Calculated properties

Ag3Sn4 (P-3m1) was studied in PET-OMat-S (machine-learned potential), where its lowest optical phonon at the zone centre (negative if imaginary) equals 41.83 cm⁻¹. NaAlS2 (R-3m) was studied in DFT (PBEsol) (remark: without LO-TO splitting), where its top optical phonon equals 437 cm-1. Co2NiPd (P4/nmm) was studied in PET-OMat-S (machine-learned potential), where its shear modulus (Hill average) equals 85.05 GPa, its Young's modulus (Hill average) equals 220.1 GPa, its elastic constant C11 equals 323.1 GPa, its elastic constant C12 equals 79.70 GPa, its elastic constant C13 equals 142.6 GPa and its elastic constant C33 equals 231.8 GPa. Zr6RuO (P-1) was studied in SOGGA, where its density of states within about 0.2 eV of the Fermi level equals 0.615 states/eV per atom. When CaZrO3 (Pm-3m) is measured, the volume is 12.99 Å³/atom (diffraction). calcium zirconate (Amm2) was studied in vdW-DF, where its volume equals 14.8 Å³/atom. Measurements on HgSe (F-43m) find a formation enthalpy of -10.4 kcal/mol (298 K). rock salt mercury selenide was studied in r2SCAN+D3(BJ)-ATM, where its energy of formation equals -0.14 eV/atom. C22H12Te4 (P-1) was studied in rVV10 (remark: doubtful: two programs disagree under rVV10), where its hole mass (harmonic mean over directions) equals 2.990 m_e. LiNbO3-type ZnTiO3 (R3c) (+1.5% shear strain between [0001] and [1-100]) was studied in DFT (PBEsol), where its energy relative to the unstrained cell equals 0.483 meV/atom and its shear stress equals 0.997 GPa.